GGA-PBEsol run on NiCu3 (space group C2/m), +2.25% biaxial strain in the (001) plane finished: lattice constant a = 8.474 Å, lattice constant b = 2.562 Å, lattice constant c = 4.238 Å, density = 9.221 g/cm³, mean distance to the nearest neighbour = 2.470 Å, shortest distance from Cu to its first shell of neighbours = 2.464 Å
MS2 run on monoclinic Cr3Se4 (space group No. 12), -1% [010] uniaxial strain finished: volume = 19.5 Å³ per atom
GGA-PBEsol run on SrAgFeO3 (space group No. 10) finished: volume = 14.5 Å³ per atom
GGA-PBEsol run on BaB6 (space group No. 221) finished: lowest optical phonon at the zone centre (negative if imaginary) = 186.5 cm⁻¹
GGA-PBEsol run on K5CuSb2 (space group No. 166), -1.2% isotropic strain within the (0001) plane (remark: doubtful) finished: static dielectric constant = 14.1
GGA-PBE run on SiSn (space group No. 44), -1.2% isotropic strain within the (001) plane finished: energy relative to the unstrained cell = 2.508 meV/atom, mean in-plane stress, positive in tension = -1.207 GPa
r²SCAN run on HfZrAl3C4 (space group No. 187) (remark: doubtful) finished: density of states within about 0.4 eV of the Fermi level = 0.098 states/eV per atom
PBE+U run on CsVOF4 (space group No. 62) finished: lattice constant a = 5.679 Å, lattice constant b = 6.487 Å, lattice constant c = 14.38 Å; vs lab value: a = 5.484, b = 6.342, c = 14.034 Å (diffraction, on the paper's own axes)
GGA-PBE run on hcp Ni (space group P63/mmc) (remark: doubtful: it includes the strain energy of another functional's geometry) finished: energy relative to the fcc structure = 28.34 meV/atom
PBE+D3(BJ) run on Hf2ZrS5Te (space group No. 156), +0.8% isotropic strain within the (0001) plane finished: strain normal to the (0001) plane = -0.362 %
PET-MAD-S 1.6 (machine-learned potential) run on InGa2As3 (space group No. 44), at 1 GPa finished: shear modulus (Hill average) = 35.17 GPa, Young's modulus (Hill average) = 89.10 GPa, Poisson's ratio (Hill average) = 0.267, longitudinal speed of sound in a polycrystal = 4.494 km/s, transverse speed of sound in a polycrystal = 2.534 km/s, elastic Debye temperature = 290.1 K
GGA-PBEsol run on MoSeTe, sheet, +3% biaxial strain in its plane finished: mean distance to the nearest neighbour = 2.631 Å, height between the outermost atoms = 4.098 Å, shortest distance from Se to its first shell of neighbours = 2.592 Å, longest distance from Se to its first shell of neighbours = 2.653 Å